Within DFT-PBE, a neutral Sn vacancy in SnSi2O6 (C2) (36-atom cell) is found to have a net spin moment of the cell of 4.001 μB and a largest spin moment on one atom of 0.672 μB.
Within r²SCAN+rVV10, the (0001) surface of quartz-type germanium oxide (d_slab = 9.6 Å) is found to have an ionization energy of 8.71 eV.
The (111) surface of palladium (d_slab = 6.8 Å) was studied in DFT-PBE, where its mean distance to the nearest neighbour equals 2.790 Å, its distance between the film's outermost nuclei equals 4.567 Å and its shortest distance between two atoms equals 2.790 Å.
Within DFT-PBE, NbSiC2 (P-4m2) (remark: doubtful) is found to have a density of states within about 0.4 eV of the Fermi level of 0.576 states/eV per atom.
Sn substituting for Ti (site 2 of 2) in ZrTiN2 (Cmmm) (25% Sn) was studied in DFT (LDA), where its density of states within about 0.4 eV of the Fermi level equals 0.312 states/eV per atom.
Within DFT (LDA), 1T-titanium(IV) selenide is found to have a density of states within about 0.2 eV of the Fermi level of 0.311 states/eV per atom and a mean Fermi velocity of 4.425 10⁵ m/s.
SrTiO3 (Imma) was studied in DFT-PBE, where its calculated widest gap near the Fermi level equals 1.923 eV and its calculated gap between filled and empty levels equals 1.923 eV. In the lab, SrTiO3 (perovskite, Pm-3m) shows a band gap of 3.3 eV.
Within DFT-PBEsol, the (110) surface of NaCl-type tin monoarsenide (d_slab = 6.1 Å) (remark: doubtful) is found to have a density of states within about 0.2 eV of the Fermi level of 0.698 states/eV per atom.
Within DFT-PBE, AlOs2Ta (Fm-3m, #225) (remark: doubtful: it includes the strain energy of another functional's geometry) is found to have a formation energy of -0.54 eV/atom.
Within DFT-PBE, the (10-10) surface of Co2NiSi6 (P-3m1) (6.6 Å film) is found to have a work function of 4.83 eV.
Within SevenNet-0+D3(BJ) (machine-learned potential), BaHfO6SrTi (Pmmm, #47) is found to have a bulk modulus of 171 GPa.
Within DFT-PBEsol, C3Ge8Si3Sn6 (Pm, #6) is found to have a formation energy of 0.43 eV/atom.
A two-dimensional structure of IPTi (P3m1, #156) (1L) was studied in DFT-PBE (remark: doubtful), where its electron affinity equals 3.81 eV.
Silicon incorporated on the aluminum sublattice (Si_Al) (site 2 of 2) in Al2NbRu4Ti (P4/mmm, #123) (sublattice concentration 1/8) was studied in DFT (LDA) (remark: doubtful), where its density of states within about 0.4 eV of the Fermi level equals 0.370 states/eV per atom.
The (10-10) surface of AlCu (R-3m, #166) (d_slab = 4.0 Å) was studied in revPBE (remark: doubtful: it includes the strain energy of another functional's geometry), where its surface energy equals 1.25 J/m2.
Lead incorporated on the thallium sublattice (Pb_Tl) in C2In2NaTl (P-6m2, #187) (sublattice concentration 1/4) was studied in DFT-r2SCAN, where its density of states within about 0.4 eV of the Fermi level equals 0.266 states/eV per atom.
ordered Mg0.75Zn0.25Se (P-43m, #215) was studied in DFT-PBEsol, where its bulk modulus equals 52 GPa.
The (110) surface of rutile titania (d_slab = 13.0 Å) was studied in DFT (LDA), where its ionization energy equals 7.72 eV. Measurements on it find an ionisation energy of 8.2 eV ((110) face).
Scandium incorporated on the hafnium sublattice (Sc_Hf) in ordered Hf0.5Zr0.5O2 (P-4m2, #115) (sublattice concentration 1/4) was studied in DFT-PBEsol, where its calculated widest gap near the Fermi level equals 4.098 eV and its calculated gap between filled and empty levels equals 0.000 eV.
Within r²SCAN+rVV10, Ta2W2Mo (Cm) is found to have a density of states within about 0.2 eV of the Fermi level of 0.516 states/eV per atom.
Within DFT-PBEsol, the neutral lead vacancy (V_Pb) (site 1 of 2) in HfO6Pb2Zr (R3m, #160) (30 atoms/cell) (remark: doubtful: the moment doesn't fit the electron count, so bands are partly filled on this k-mesh) is found to have a net spin moment of the cell of 1.727 μB and a largest spin moment on one atom of 0.231 μB.
Within optB88-vdW, a two-dimensional structure of P-copper tungsten sulfide (layer count 4) is found to have an electron affinity of 4.58 eV.
The neutral hydrogen interstitial (H_i) in B4 magnesia (48 atoms/cell) was studied in DFT-PBEsol, where its largest shift of a host atom equals 0.816 Å.
Within DFT (LDA), phosphorus incorporated on the carbon sublattice (P_C) (3-fold site) in CGe2Si2Sn (P1, #1) (sublattice concentration 1/6) is found to have a density of states within about 0.4 eV of the Fermi level of 0.153 states/eV per atom.